At the GGA-PBE level, hexagonal Mo2TiCN2 (space group P-6m2, no. 187) shows a heat of formation of -0.77 eV per atom.

According to PET-OMAD-S (machine-learned potential), cubic Sr4Te3Se (space group Pm-3m, no. 221) has a VRH shear modulus G of 22.40 GPa, a VRH Young's modulus of 56.35 GPa, a maximum zone-centre vibrational frequency of the computational cell of 141.5 cm⁻¹, an E_mix (ref. SrSe and SrTe, both Fm-3m) of 26.63 meV atom⁻¹, an isotropic Poisson ratio (VRH) of 0.258 and a polycrystalline longitudinal sound velocity of 3.747 km s⁻¹.

According to GGA-PBEsol, tetragonal InScLaN3 (space group I4mm, no. 107) has a bulk modulus of 138 GPa.

When Ga3Sc (Pm-3m) is measured, the electron–phonon coupling constant is 0.45 (by McMillan's formula, inverted McMillan formula from Tc and the Debye temperature). According to GGA-PBEsol, L12 Ga3Sc (space group Pm-3m, no. 221) (remark: doubtful) has an e-ph coupling constant of 0.577.